Calculated properties

With PBEsol, we obtain for Pb substituting for Zn (site 1 of 2) in β-ZnP2 [P21/c] (1 in 16) a substitution energy of 2.70 eV.
Calculations on CuGaCr4S8 [F-43m] with r2SCAN (remark: not the ground state) yield a unit cell dimension a of 9.951 Å. Measurements on it find a = 9.907 Å (cubic breathing pyrochlore (A-site ordered spinel), 35 K, powder XRD).